Computed values

We ran PBE on CSi₃ in R3m (remark: doubtful) and found that its density of states within about 0.4 eV of the Fermi level is 0.199 states/eV per atom.
When indium-site lead in yttrium indium nitride Y₃InN₄ in I4/mmm (1 in 4) is calculated with PBEsol, the substitution energy is 1.31 eV.
We ran mBJ on GaAl₅Sb₅As in Pm and found that its hole mass (harmonic mean over directions) is 0.219 m_e.
When the (100) surface of TaGa3 in I4/mmm (5.7 Å film) is calculated with PET-OMat-S (machine-learned potential), the surface energy is 1.48 J/m2.
When a (112̄0)-oriented surface of lanthanum yttrium lutetium oxide La₂YLuO₆ in P3m1 (3.8 Å film) is calculated with PBE, the surface energy is 0.87 J/m2.
We ran PBE on a (110)-oriented surface of niobium phosphide NbP in I4₁md (7.0 Å film) and found that its work function is 3.92 eV.
We ran MACE-MPA-0+D3(BJ) (machine-learned potential) on Ga₃B₂As₄Sb in R3m and found that its lowest optical phonon at the zone centre (negative if imaginary) is 32.07 cm⁻¹.
We ran LDA on a (100)-oriented surface of strontium zirconium titanium oxide Sr₂ZrTiO₆ in I4/m (8.3 Å film) and found that its calculated band gap is 3.02 eV.
When silicon-site tin (next to 4 Co) in cobalt nickel silicide Co₂NiSi₆ in C2/m (1 in 24) is calculated with PBE, the density of states within about 0.4 eV of the Fermi level is 0.242 states/eV per atom.
When chalcopyrite BeSnAs₂ (110) in I4̄2d (4.0 Å film) is calculated with r2SCAN+rVV10 (remark: doubtful: it includes the strain energy of another functional's geometry), the surface energy is 0.80 J/m2.
We ran PET-MAD-S 1.6 (machine-learned potential) on antimony-site lead in A15 Ti₃Sb (1 in 8) and found that its substitution energy is 1.34 eV.
We ran PBE+D3(BJ) on In4Al3GaS2Se6 in P3m1 and found that its volume is 25.9 Å³/atom.
We ran PBE+D3 on a (112̄0)-oriented surface of gallium aluminum arsenide GaAlAs₂ in P3m1 (4.0 Å film) (remark: doubtful: it includes the strain energy of another functional's geometry) and found that its surface energy is 0.69 J/m2.
When a (100)-oriented surface of indium gallium phosphide InGa₂P₃ in I4̄m2 (3.9 Å film) is calculated with HSE06@PBE, the ionization energy is 5.74 eV.
When neutral antisite manganese on the sulfur sublattice in Mn₂FeSSe₂ in P3m1 (24-atom cell, from the pure elements) is calculated with PBEsol, the defect formation energy is 1.71 eV.
We ran PBE on a neutral missing aluminum atom (site 1 of 2) in gallium scandium aluminum oxide GaScAl₂O₆ in R3 (40-atom cell) and found that its mean outward shift of the defect site's first shell of neighbours is 0.236 Å and its largest shift of a host atom is 0.275 Å.
We ran r2SCAN on the potassium magnesium cadmium fluoride K₃MgCd₂F₉ in P3̄m1 and found that its mean electron mass is 0.53 m_e.
We ran RPBE on niobium-site zirconium in lithium niobite (LiNbO₂) (under +1% of biaxial strain in the (0001) plane, 1 in 8) (remark: doubtful) and found that its net spin moment of the cell is 0.321 μB and its largest spin moment on one atom is 0.050 μB.
We ran PBE on the neutral oxygen interstitial in SiGe₅N₈ in Pm (28-atom cell) and found that its largest shift of a host atom is 0.460 Å.
When hcp Zn in P63/mmc is calculated with PBEsol, the volume is 14.2 Å³/atom. Measurements on it find a volume of 15.21 Å³/atom (diffraction).
When S substituting for As in a sheet of Zn2AsBr (1 in 9) is calculated with PBE (remark: doubtful), the work function is 3.36 eV.
When wurtzite MgTe (101̄0) in P6₃mc (16.0 Å film) is calculated with HSE06@PBE, the ionization energy is 6.31 eV.
We ran r2SCAN on the sodium tantalum oxide NaTaO₃ in R3̄ and found that its highest zone-centre vibration of the computed cell is 797.1 cm⁻¹.
We ran PBE on Sn substituting for Ti in rhombohedral BaTiO3 in R3m (under -3% of biaxial strain in the (0001) plane, 1 in 7) (remark: doubtful: it includes the strain energy of another functional's geometry) and found that its substitution energy is 5.81 eV.